r2SCAN gives CaIrGaSn [Cmc2$_{1}$] (at 1 GPa) a theoretical band gap of 0.00 eV. PBEsol gives Ca3ScNP2 [Immm] a theoretical band gap of 0.25 eV. PBEsol+DMFT predicts that ZrRuCoGe [P4/nmm] has a theoretical band gap of 0.00 eV. HSE06 predicts that Ta4Mo3Ir [Pmmm] (+1.6% biaxial strain in the (001) plane) has a theoretical band gap of 0.00 eV. vdW-DF2 gives VCo$_{2}$Si$_{3}$ [R3m] (+1.5% uniaxial strain along [0001], other dimensions held) a theoretical band gap of 0.00 eV. HSE06 gives Pb$_{4}$STe$_{3}$ [P4/mmm] (+2% uniaxial strain along [001], other dimensions held) a theoretical band gap of 0.58 eV. r2SCAN predicts that Sc$_{4}$GaN$_{5}$ [I$\bar{4}$m2] has a theoretical band gap of 2.62 eV. evGW0@PBEsol gives Sc$_{5}$GaN$_{6}$ [C2/m] (+1% biaxial strain in the (001) plane) a theoretical band gap of 1.68 eV. HSE06 gives SrCd$_{3}$Al$_{2}$ [P6/mmm] (on the lattice of SrAg3Al2) a theoretical band gap of 0.00 eV. GW (G₀W₀@PBEsol) gives rhombohedral RbLaS₂ [R-3m] (same cell size and shape as RbLaSe₂) a theoretical band gap of 3.90 eV. Measurements on RbLaS2 (R-3m) find a band gap of 3.84 eV (doped, band edge in photoluminescence excitation). PBEsol gives Lu$_{2}$ZnSi$_{2}$ [Immm] a theoretical band gap of 0.00 eV. r2SCAN gives TiW$_{2}$Ge$_{2}$ [P4/mbm] a theoretical band gap of 0.00 eV. rVV10 predicts that C$_{4}$H$_{20}$Cl$_{6}$Ir$_{2}$O$_{6}$ [P$\bar{1}$] has a theoretical band gap of 1.89 eV. HSEsol gives La$_{2}$ScFeO$_{6}$ [P$\bar{6}$m2] a theoretical band gap of 2.08 eV. QSGW gives CsNa$_{2}$P [Fm$\bar{3}$m] a theoretical band gap of 2.40 eV. PBEsol+DMFT predicts that Ba$_{2}$PdO$_{2}$F$_{2}$ [I4/mmm] has a theoretical band gap of 0.00 eV. HSE06 gives Cd$_{4}$Sn$_{2}$S$_{3}$Se$_{3}$ [Cm] (on the lattice of Pb4Sn2S3Se3) (remark: doubtful: the cells may differ in a second way, such as a distortion that only some of them made, so their differences needn't come from the stated change) a theoretical band gap of 1.13 eV. TASK predicts that In4Ga3AlAs8 [P-4m2] (-1.5% uniaxial strain along [110]) has a theoretical band gap of 1.01 eV. r2SCAN gives CH$_{6}$BF$_{4}$N$_{3}$ [R3m] (at 1 GPa) a theoretical band gap of 6.28 eV. Experiment gives CH6BF4N3 (R3m) at ambient pressure an optical gap of 6.42 eV (UV transmission cut-off edge). vdW-DF-cx gives Co$_{2}$AgS$_{4}$ [Fd$\bar{3}$m] (at 5 GPa) a theoretical band gap of 0.00 eV. HSE06 gives Lu6Se5 [C2/m] a theoretical band gap of 0.00 eV. LDA predicts that CuTe$_{5}$ [Cmmm] has a theoretical band gap of 0.00 eV. HSE06 gives ZrMoSe$_{2}$Te$_{2}$ [P2/m] a theoretical band gap of 0.00 eV. DD-RSH-CAM gives Sn$_{3}$P$_{4}$ [P$\bar{4}$3m] (+1.6% biaxial strain in the (111) plane) a theoretical band gap of 1.27 eV.